DFT results

Crystal  Symmetry  System  Method  Result  measured
HfWO4  P21  +2.4% uniaxial strain along [100]  r2SCAN  lattice parameter a 5.151 angstrom; b 4.969 angstrom; cell parameter along the c axis 5.282 angstrom; crystal density 10.74 g/cm³; mean distance to the closest neighbouring atom 2.062 angstrom; minimum first-shell coordination distance d_min of W 2.026 angstrom  -
Al5Ga2N7  R3m  -  PET-OMat-S (machine-learned potential)  bulk modulus B0 184 GPa  -
WN2 (tungsten dinitride)  No. 227  under uniaxial strain of +1.5% in the [001] direction  HSE06@PBE  computed direct gap Eg,dir 1.537 eV  -
InGa5P3As3  Pm  -  GFN1-xTB (tight binding)  bulk modulus B0 65 GPa  -
CdS (cadmium monosulfide)  No. 186  (10-10)-plane biaxial strain: -0.5%  SevenNet-l3i5 (machine-learned potential)  atomic volume 26.1 Å³/atom  unstrained CdS (F-43m): volume 24.81 Å³/atom (diffraction)
HfPb3Se9Ti2  No. 65  -  SevenNet-l3i5 (machine-learned potential)  atomic volume 27.0 Å³/atom  -
GeNiSe2  No. 99  in the PbGeSe2 lattice  r²SCAN+rVV10  density of states within about 0.2 eV of the Fermi energy 0.679 states/eV per atom; average band velocity magnitude at EF 2.743 10⁵ m/s; spin polarization P close to the Fermi level -54.18 %; maximum site-projected spin moment 1.062 Bohr magnetons  -
Ba2O6RuTa  No. 123  -  SevenNet-l3i5 (machine-learned potential)  C44 73.31 GPa; Voigt-Reuss-Hill Poisson ratio ν_VRH 0.298; polycrystalline longitudinal sound velocity 5.770 km s⁻¹; speed of sound (shear waves, polycrystal) 3.097 km s⁻¹; Debye temperature ΘD from the average sound velocity 429.2 K  -